Simulation summary

Formula & Space group & System & experiment & Functional & Volume [Å³ per atom] \\
\hline
Co$_2$Pd$_2$BiSbAs$_2$ & Pmm2 & 2/2 superlattice & - & r2SCAN & 17.6 \\
PtPdSi & I-4m2 & - & - & WC & 15.4 \\
Sn$_2$SiGeC$_4$ & P-4m2 & 1/1 superlattice & - & PBEsol & 13.3 \\
molybdic oxide & P4/nmm & - & MoO3 (Pnma): volume 12.69 Å³/atom (diffraction) & PBE & 14.9 \\
NbWMo$_6$ & Pmmm & 1/1 superlattice & - & r2SCAN & 16.0 \\
InGaAsP & Pm & 2/2 superlattice & - & PBEsol & 23.9 \\
Mg$_3$Zn$_3$S$_4$Se$_2$ & R3 & 1/1 superlattice & - & PET-MAD-S 1.6 (machine-learned potential) & 22.2 \\
NaLiTaNbO6 & R3 & 1 + 1 superlattice & - & LDA & 11.0 \\
MoRe3 & P-6m2 & - & - & PET-OMAD-S (machine-learned potential) & 14.8 \\
Ru$_2$IrNi & I4/mmm & - & - & PBE & 13.3 \\
Sn$_4$SSe$_2$Te & Pmmm & - & - & r2SCAN & 27.8 \\
MoWGe$_2$Si$_2$ & P4mm & 1/1 superlattice & - & PET-OMAD-S (machine-learned potential) & 14.1 \\
CdSeO4 & Cmcm & - & - & MACE-MPA-0 (machine-learned potential) & 15.3 \\
Ru$_2$ZnSn & P4/mmm & - & - & PBEsol & 14.7 \\
La2ScAlO6 & P4/mmm & 2 + 2 superlattice & - & r2SCAN & 12.1 \\
TiPtGe$_2$ & Pmn2$_1$ & - & - & PET-OMAD-S (machine-learned potential) & 16.2 \\